First-principles data

Formula  Symmetry  System  Method  Remark  Result  experiment
B2NAs  Pm  -  r2SCAN+D4  -  D(E) averaged from about 0.4 eV below to about 0.4 eV above EF 0.111 states/eV per atom  -
CdFe₂SiO₆  P3̄m1, No. 164  -  PET-OMat-S (machine-learned potential)  without LO-TO splitting  top zone-centre optical mode 757 cm-1  -
nickel disilicide (NiSi₂)  I4/mcm, No. 140  +2.4% biaxial (001) strain at constant perpendicular cell length  GFN1-xTB (tight binding)  -  E_strain 10.10 meV/atom; half-trace of the in-plane stress tensor (compression negative) 4.344 GPa  -
CsAgO  I4/mmm  -  PBE+D3(BJ)  -  calculated energy band gap 1.48 eV  -
cadmium carbonate (CdCO₃)  R3̄c, No. 167  at the lattice parameters of MgCO₃  RPBE  -  calculated energy band gap 3.73 eV  -
SnSb2S2Te2  -  sheet, -1% biaxial strain in its plane  revPBE  doubtful: the gap is so narrow that the bands may be crossed or inverted  calculated lowest direct band-gap energy E_dir 0.212 eV  -
zirconium thallium carbide MAX phase  -  -  revTPSS  doubtful: it includes the strain energy of another functional's geometry  E_f -0.78 eV per atom  -
Cr₂OsO₆  P4₂/mnm, No. 136  -  PBE+U  -  lattice parameter a 4.583 Å; lattice parameter c 9.157 Å  -
Na₂LaYO₄  C2/m, No. 12  -1% uniaxial strain parallel to [100]  r2SCAN  doubtful  conduction-band effective mass 1.10 m_e  -
TmYAg₂  Fm3̄m, No. 225  -0.75% biaxial strain parallel to (111)  PW91  -  magnetic moment per atom 0.32 μB per atom  -
silver metaphosphate (AgPO₃)  R3m, No. 160  -  SevenNet-l3i5 (machine-learned potential)  without LO-TO splitting  top zone-centre optical mode 1195 cm-1  -
BN  -  sheet, +0.75% biaxial strain in its plane  PBEsol  -  calculated lowest direct band-gap energy E_dir 4.576 eV  -
CdZn₃Se₃Te  Cm, No. 8  -2.4% uniaxial strain parallel to [010]  PBEsol  -  longest Se bond length in the first coordination shell 2.599 Å; average transverse strain 0.729 %  -
SrFe₂ZrO₆  P4/mmm, No. 123  at a pressure of 6 GPa  rigid-ion Morse (force field)  -  mean atomic volume 10.9 Å³/atom  -
α-tin selenide  -  -  rev-vdW-DF2  -  calculated energy band gap 0.53 eV  band gap = 0.88 eV (polycrystal, 95% dense, UV-Vis-NIR reflectance)
Pt₃Se₂Te₄  C2/m, No. 12  C2/m-ordered, unlike-pair fraction 50%  optB88-vdW  doubtful: it includes the strain energy of another functional's geometry  ΔE vs. Cm order 0.359 meV/atom  -
ScInN₂  Imma, No. 74  -  PBE0+D3(BJ)-ATM  doubtful: it includes the strain energy of another functional's geometry  ΔE vs. R3̄m order 14.53 meV/atom  -
InAlO₃  R3m, No. 160  -  PBEsol  -  calculated energy band gap 1.95 eV  -
HfBr2  -  sheet  HSE06  -  CBM depth below vacuum 3.39 eV  -
ReO3-type aluminum fluoride  -  -1% biaxial strain parallel to (001)  PBEsol  -  E_strain 2.578 meV/atom; half-trace of the in-plane stress tensor (compression negative) -3.617 GPa  -
SnGeSi₁₄  P4̄2m, No. 111  -  r2SCAN  -  E_f 0.04 eV per atom  -
MgMnTe₂  P4̄m2, No. 115  +2.4% uniaxial strain parallel to [001]  PBE  -  frequency of the highest optical mode at Γ in the computed cell 252.6 cm-1; maximum atom-resolved spin moment 4.175 μ_B; E_strain 1.264 meV/atom; uniaxial normal stress (compression negative) 0.535 GPa  -
Zn₂SeTe  P2, No. 3  +2.4% biaxial strain parallel to (100)  PBEsol  -  lattice parameter a 6.964 Å; cell parameter along the b axis 4.206 Å; lattice parameter c 9.498 Å; density 6.041 g/cm³; mean NN distance 2.538 Å; shortest bond length from Te to its first coordination sphere 2.633 Å  -
BiNbCl8  C2/m  -  PET-OMat-S+D3(BJ) (machine-learned potential)  -  compression modulus 12 GPa  -